First-principles data

Q: What does PET-MAD-S 1.6 (machine-learned potential) give for K2Li2Cd2Se3S in C2?
A: The lowest optical phonon at the zone centre (negative if imaginary) is 48.08 cm⁻¹.

Task: estimate the MACE-MPA-0 (machine-learned potential) result for RbCd4P2Sb in R-3m (on the lattice of RbCd4P2As).
Answer: lowest optical phonon at the zone centre (negative if imaginary) 37.13 cm⁻¹

Q: What does HSE12s give for ZnInScMg in Pmmm?
A: The lowest optical phonon at the zone centre (negative if imaginary) is 92.41 cm⁻¹.

Task: estimate the vdW-DF2 result for MnSiO3 in R-3.
Answer: lowest optical phonon at the zone centre (negative if imaginary) 160.2 cm⁻¹

Task: estimate the DFT (r2SCAN) result for HfScYMgO6 in R3 (-3.6% biaxial strain in the (0001) plane).
Answer: lowest optical phonon at the zone centre (negative if imaginary) 149.7 cm⁻¹, mean electronic relative permittivity 3.991, long-wavelength refractive index (mean over directions) 1.998 and birefringence (extraordinary less ordinary index) -0.010

Q: What does DFT-PBEsol give for Ga2LaMg in P4/mmm?
A: The lowest optical phonon at the zone centre (negative if imaginary) is 53.78 cm⁻¹.

When Na0.5K0.5NbO3 (alloy, Amm2) is measured, the refractive index is 2.23 (film, at 670 nm, along c, 298 K, approximate value, waveguide refractometry). When unstrained KNaNb2O6 (alloy, Amm2) is measured, the electronic permittivity is 4.8 (99% dense, 295 K, oscillator fit to infrared reflectivity and THz spectra).
Q: What does DFT (r2SCAN) give for KNN in Pm (-2.25% biaxial strain in the (001) plane, other dimensions held)?
A: The lowest optical phonon at the zone centre (negative if imaginary) is 99.39 cm⁻¹, the mean electronic relative permittivity is 4.883 and the long-wavelength refractive index (mean over directions) is 2.210.

Q: What does Stillinger-Weber (force field) give for Zn5S4Se in R3m?
A: The lowest optical phonon at the zone centre (negative if imaginary) is 46.84 cm⁻¹.

Task: estimate the DFT (r2SCAN) result for GaPt2Hf in P6_3/mmc (+1.5% biaxial strain in the (11-20) plane).
Answer: lowest optical phonon at the zone centre (negative if imaginary) 59.33 cm⁻¹

Task: estimate the SevenNet-l3i5 (machine-learned potential) result for ZnMgLa2N in P4/mmm (at 3 GPa).
Answer: lowest optical phonon at the zone centre (negative if imaginary) 14.03 cm⁻¹

Q: What does SevenNet-l3i5 (machine-learned potential) give for CuFeN in P4/nmm?
A: The lowest optical phonon at the zone centre (negative if imaginary) is 59.17 cm⁻¹.

Q: What does PET-OMAD-S (machine-learned potential) give for AuY2Ge in Amm2?
A: The lowest optical phonon at the zone centre (negative if imaginary) is 87.18 cm⁻¹.

Q: What does HSE12s give for W5Nb2 in R-3m (+1% biaxial strain in the (0001) plane) (remark: doubtful: differences from other cells or methods may come from unequal k-meshes, smearings or other settings)?
A: The lowest optical phonon at the zone centre (negative if imaginary) is 148.0 cm⁻¹.

Task: estimate the hybrid DFT (HSE06) result for Heusler alloy Ru2TiGe.
Answer: lowest optical phonon at the zone centre (negative if imaginary) 212.8 cm⁻¹

Task: estimate the DFT-PBEsol result for HgCdSTe in Pmm2.
Answer: lowest optical phonon at the zone centre (negative if imaginary) 24.30 cm⁻¹

Task: estimate the HSE12s result for GaCuIrMg in F-43m.
Answer: lowest optical phonon at the zone centre (negative if imaginary) 109.5 cm⁻¹